First-principles data

GW (G₀W₀@LDA) gives cubic tungsten trioxide a theoretical minimum direct band gap of 2.380 eV. Experiment gives WO3 (P21/c) a smallest direct gap of 3.5 eV (direct optical gap, photoelectrochemical).

LDA predicts that rhombohedral Al<sub>2</sub>PSb (R3m, no. 160) has a theoretical minimum direct band gap of 0.436 eV.

PBE+D3 gives Li2N2S3O3 (C2) (+2% uniaxial strain along [100], other dimensions held) a theoretical minimum direct band gap of 1.044 eV.

HSE06 predicts that tetragonal CuNaSe (P4/nmm, no. 129) (+1.2% axial strain in the [110] direction) has a theoretical minimum direct band gap of 1.267 eV.

PBE gives GaAlPSb (Pmm2) a theoretical minimum direct band gap of 0.339 eV.

HSE06@PBE predicts that monoclinic Cl<sub>2</sub>Se<sub>3</sub> (P2<sub>1</sub>/c, no. 14) (+1.2% axial strain in the [100] direction) has a theoretical minimum direct band gap of 2.399 eV.

HSE06 predicts that trigonal Ge<sub>2</sub>SbScTe<sub>5</sub> (P3m1, no. 156) ((0001) biaxial strain, ε<sub>∥</sub> = -3%, ε<sub>⊥</sub> = 0) (remark: doubtful: the step to a band edge, which was taken from another method's bands, may not hold here) has a theoretical minimum direct band gap of 0.492 eV.

PBE0@PBE predicts that monoclinic Ge<sub>3</sub>N<sub>8</sub>Si<sub>3</sub> (Pm, no. 6) ((001) biaxial strain, ε<sub>∥</sub> = -2.25%, ε<sub>⊥</sub> = 0) has a theoretical minimum direct band gap of 6.028 eV.

GW (G₀W₀@PBE) predicts that cubic O<sub>4</sub>SiSn (F-43m, no. 216) has a theoretical minimum direct band gap of 5.878 eV.

GW (G₀W₀@PBE) gives zinc-blende GaN (F-43m) a theoretical minimum direct band gap of 2.437 eV. In the lab, GaN (F-43m) shows a band gap of 3.28 eV.

r²SCAN gives 4H-silicon carbide (P6<sub>3</sub>mc, no. 186) (+1% axial strain in the [0001] direction) a theoretical minimum direct band gap of 3.748 eV. When unstrained SiC (3C, F-43m) is measured, the smallest direct gap is 6.0 eV (298 K).

PBEsol gives rutile titanium dioxide (P4<sub>2</sub>/mnm, no. 136) a theoretical minimum direct band gap of 1.831 eV. In the lab, it shows a smallest direct gap of 3.2 eV (rutile).

GLLB-SC gives monoclinic magnesium metagermanate (MgGeO<sub>3</sub>) (Cm, no. 8) a theoretical minimum direct band gap of 2.407 eV. Experiment gives MgGeO3 (Pbca) an optical gap of 5.68 eV (polycrystal, 295 K, diffuse reflectance).

TASK gives orthorhombic hafnium germanate (HfGeO<sub>4</sub>) (Cmmm, no. 65) a theoretical minimum direct band gap of 2.974 eV.

HSE06 predicts that trigonal SeTeZn<sub>2</sub> (P3m1, no. 156) ((11-20) biaxial strain, ε<sub>∥</sub> = -1.5%, ε<sub>⊥</sub> = 0) has a theoretical minimum direct band gap of 1.311 eV. As measured, unstrained ZnSe0.5Te0.5 (alloy, F-43m) has a band gap of 2.3 eV.

LDA gives 8H-zinc sulfide a theoretical minimum direct band gap of 2.178 eV. When it is measured, the band gap is 3.83 eV (8H).

PW91 gives trigonal S<sub>4</sub>TiZr (P-3m1, no. 164) (ε<sub>biax</sub> = -1.2% in the (0001) plane) a theoretical minimum direct band gap of 0.451 eV.

LDA predicts that trigonal HfS<sub>6</sub>SnZr (P3m1, no. 156) (at the lattice parameters of HfZrSnSe<sub>6</sub>) has a theoretical minimum direct band gap of 1.551 eV.

PBEsol gives tetragonal MgO<sub>2</sub>Zn (P4mm, no. 99) (uniaxial ε_[001] = +1.5%, ε<sub>⊥</sub> = 0) a theoretical minimum direct band gap of 2.728 eV. Measurements on MgO2Zn (alloy, P63mc) find a band gap of 4.5 eV (film).

PBE+D3(BJ) gives tetragonal GeLi<sub>2</sub>PbS<sub>4</sub> (I-4, no. 82) (ε<sub>biax</sub> = -1% in the (001) plane) a theoretical minimum direct band gap of 1.624 eV.

r²SCAN gives defect chalcopyrite mercury indium selenide a theoretical minimum direct band gap of 1.040 eV. As measured, it has a band gap of 1.45 eV.

PBE predicts that rhombohedral AlInO<sub>6</sub>Sc<sub>2</sub> (R3, no. 146) ((0001) biaxial strain, ε<sub>∥</sub> = +1.5%, ε<sub>⊥</sub> = 0) has a theoretical minimum direct band gap of 3.579 eV.

PBEsol+D3 gives monoclinic bismuth diselenide (BiSe<sub>2</sub>) (C2/m, no. 12) a theoretical minimum direct band gap of 0.662 eV.

HSE06@PBE predicts that orthorhombic BaO<sub>6</sub>SrZr<sub>2</sub> (Amm2, no. 38) (ε<sub>biax</sub> = +3% in the (100) plane) has a theoretical minimum direct band gap of 5.681 eV.

PBEsol0 predicts that tetragonal Ba<sub>3</sub>O<sub>5</sub>Ti (I4/mcm, no. 140) has a theoretical minimum direct band gap of 4.752 eV.

HSE06 gives cubic Rb2SiF6 (Fm-3m) (-0.5% uniaxial strain along [001]) a theoretical minimum direct band gap of 9.140 eV.

PBE predicts that PbFe2TiO6 (R3) has a theoretical minimum direct band gap of 0.796 eV.

HSE06@PBE gives GeBi4Te7 (P-3m1) (-0.5% biaxial strain in the (0001) plane) a theoretical minimum direct band gap of 0.686 eV. Experimentally, unstrained GeBi4Te7 (P-3m1) has a band gap of 0.21 eV (powder, temperature dependence of resistivity in the intrinsic region).

GW (G₀W₀@PBE) predicts that wurtzite AlP (P63mc) has a theoretical minimum direct band gap of 3.425 eV. Experimentally, AlP (zincblende, F-43m) has a smallest direct gap of 3.62 eV (300 K, excitonic gap, photoluminescence).

PBE predicts that hexagonal Ge<sub>3</sub>N<sub>8</sub>Sn<sub>3</sub> (P-6, no. 174) has a theoretical minimum direct band gap of 0.552 eV.

PBE+D3 predicts that MgSnO2 (P4mm) has a theoretical minimum direct band gap of 1.784 eV.

HSE06@PBE predicts that hexagonal As<sub>2</sub>Ga<sub>3</sub>P (P6<sub>3</sub>mc, no. 186) (ε<sub>biax</sub> = -0.8% in the (10-10) plane) has a theoretical minimum direct band gap of 1.450 eV.